DFT results

formula & symmetry & system & expt. & theory & remark & result \\
\hline
(110) pyrochlore Ge₂O₇Y₂ surface & - & - & - & DFT-r2SCAN & may be polar & surface energy per unit area 1.67 J m⁻² \\
(110) orthorhombic Ba-Cu-Ga compound BaCu₂Ga₃ surface & Cmcm, No. 63 & - & - & DFT-r2SCAN & on the Ba side of (110), N next to Ba, H to Ba and Cu & DFT-r2SCAN reaction barrier for NH₃ dissociation from the adsorbed molecular precursor 1.00 eV; DFT-r2SCAN reaction barrier for NH₃ dissociation starting from the free molecule and clean surface 0.35 eV; ETS for NH₃ dissociation in r2SCAN 0.349 eV \\
cubic iron germanide Fe₁₃Ge₃ & Pm3̄m, No. 221 & - & - & DFT-r2SCAN & - & minimum site-exchange energy of two unlike atoms 0.02 eV \\
monoclinic GeO₆Si₂ & C2, No. 5 & - & - & DFT-HSE06 & - & magnetization M 0.00 Bohr magnetons per atom \\
cubic As₄SiSr₄ & P4̄3n, No. 218 & - & - & r²SCAN+rVV10 & - & γ_(001) for the most stable termination 0.68 J m⁻² \\
monoclinic AgGaSTe & Cc, No. 9 & - & - & DFT-HSE06 & - & calculated minimum direct band gap 1.63 eV; calculated E_gap with SO coupling 1.56 eV \\
wurtzite-derived orthorhombic N₂SnZn & Pna2₁, No. 33 & - & - & DFT-HSE06 & - & magnetization M 0.00 Bohr magnetons per atom \\
(001) orthorhombic bismuth indium telluride BiIn₂Te₃ surface & Immm, No. 71 & - & - & DFT-r2SCAN & on (001), O next to In, H to Te & DFT-r2SCAN reaction barrier for H₂O dissociation from the adsorbed molecular precursor 1.05 eV; DFT-r2SCAN reaction barrier for H₂O dissociation starting from the free molecule and clean surface 0.67 eV; E_ads(dissociated H₂O, adjacent fragments, r2SCAN) 0.62 eV; ETS for H₂O dissociation in r2SCAN 0.669 eV \\
orthorhombic zirconium titanium oxide ZrTi₂O & Cmmm, No. 65 & - & - & r²SCAN+rVV10 & - & E_f -1.60 eV/atom \\
triclinic Co₅HgO₄₂Si₁₂Sr₁₂ & P1, No. 1 & - & - & r²SCAN+U & - & E_f -2.99 eV/atom \\
monoclinic Ge₂Mg₂P₃Sb & C2, No. 5 & - & - & DFT-HSE06 & - & cell volume per atom 24.0 Å³/atom \\
Mg2Cu & Fddd & (011) surface & - & DFT-r2SCAN & - & surface energy per unit area 1.03 J m⁻² \\
cubic N₃OTi₄ & Pm3̄m, No. 221 & - & - & DFT-r2SCAN & - & ρ_calc 5.45 g/cm3; energy above the convex hull of competing phases 59 meV/atom; E_coh 6.58 eV/atom; Fermi-level density of states 0.47 per eV per atom \\
LiNiSbO4 & P4122 & - & - & r²SCAN+U & - & magnetization M 0.00 Bohr magnetons per atom \\
monoclinic Hf-Ni compound Hf₂Ni & C2/m, No. 12 & - & Hf2Ni (I4/mcm): volume = 17.95 Å³/atom (diffraction) & DFT-r2SCAN & - & cell volume per atom 18.1 Å³/atom \\
cubic Cl₆Cs₂Si & Fm3̄m, No. 225 & - & - & r²SCAN+rVV10 & - & cell volume per atom 28.5 Å³/atom \\
triclinic calcium magnesium mercury selenide CaMg₈Hg₃Se₁₂ & P1, No. 1 & - & - & HSEsol & - & E_f -1.17 eV/atom \\
tetragonal AgCu₂SbTe₄ & I4̄2m, No. 121 & Si interstitial defect & - & r²SCAN+rVV10 & - & V(host + one Si atom) − V(host) 1.8 Å³; change in total magnetization of the cell upon insertion of one Si atom 0.00 μB \\
(0001) rhombohedral strontium nickel silicide Sr₂NiSi surface & R3m, No. 160 & - & - & the study of adsorption in the RPA (on RPBE's orbitals and structures) & - & RPA energy of CO bound to a single surface atom minus that at its lowest-energy other site 0.36 eV \\
tetragonal Cs₃O₈Ta & I4̄2m, No. 121 & - & - & DFT-r2SCAN & - & elongation of the Wulff shape 1; flatness of the crystal's equilibrium form 1.03; proportion of the equilibrium particle surface occupied by the dominant facet type 55 %; weighted surface energy of the Wulff shape 0.29 J m⁻²; energy of formation of a 5 nm nanocrystal -1.529 eV/atom; Wulff crystal sphericity 0.94 \\
orthorhombic Ca-Ce-Ag compound CaCeAg₄ & Imm2, No. 44 & - & - & DFT-r2SCAN & - & ρ_calc 7.20 g/cm3; energy above the convex hull of competing phases 2 meV/atom; E_coh 3.17 eV/atom; Fermi-level density of states 0.65 per eV per atom \\
(303̄1) hexagonal Ba-Pd-Tl compound BaPd₃Tl₂ surface & P6mm, No. 183 & - & - & DFT-r2SCAN & - & surface energy per unit area 0.86 J m⁻² \\
hexagonal calcium platinum silicide Ca₂Pt₈Si & P6̄m2, No. 187 & - & - & DFT-r2SCAN & - & ρ_calc 13.81 g/cm3; energy above the convex hull of competing phases 76 meV/atom; E_coh 5.65 eV/atom; Fermi-level density of states 0.64 per eV per atom \\
hexagonal CuS₇SiY₃ & P6₃, No. 173 & - & density = 4.069 g/cm³ (hexagonal, X-ray density) & r²SCANh & - & calculated minimum direct band gap 2.90 eV; calculated E_gap with SO coupling 2.68 eV; ρ_calc 4.02 g/cm3; energy above the convex hull of competing phases -30 meV/atom \\
tetragonal Cu₂SiTe₄Zn & I4̄2m, No. 121 & - & - & HSE06+D3 & - & E_f -0.23 eV/atom \\
orthorhombic Y-Mg-In compound Y₂Mg₃In₃ & Pmmm, No. 47 & - & - & r²SCAN+rVV10 & - & elongation of the Wulff shape 1.04; flatness of the crystal's equilibrium form 1.06; proportion of the equilibrium particle surface occupied by the dominant facet type 36 %; weighted surface energy of the Wulff shape 1.179 J m⁻²; energy of formation of a 5 nm nanocrystal -0.215 eV/atom; Wulff crystal sphericity 0.96 \\
η-Hf3N2 & R-3m & dilute Ta solute & - & DFT-r2SCAN & - & dissolution energy of tantalum 0.29 eV; ΔH_sol(Ta) at saturation 0.29 eV; volume change per Ta solute atom -3.5 Å³ \\
triclinic Li₈Mg₇O₁₆Rb₈V & P1, No. 1 & - & - & DFT-r2SCAN & - & shear modulus 24 GPa; Young's modulus E 62 GPa \\
tetragonal Co₂O₅P & I4₁/amd, No. 141 & - & - & DFT-r2SCAN & - & calculated bandgap energy 0.00 eV \\
monoclinic titanium sulfide TiS₃ & P2₁/m, No. 11 & - & band gap = 1.0 eV & vdW-DF-cx & - & calculated bandgap energy 0.23 eV \\
Mg10Zn3Ga3 & P-62m & - & - & DFT-r2SCAN & - & magnetization M 0.00 Bohr magnetons per atom \\
beta-Al2TiO5 & Cmcm & interstitial Ni & - & the study of a defect in HSE06 (with r²SCAN's lattice and size correction) & - & donor ionisation energy EC − ED calculated with HSE06 0.42 eV; HSE06 depth of the defect's deepest level from the nearer band edge 2.12 eV \\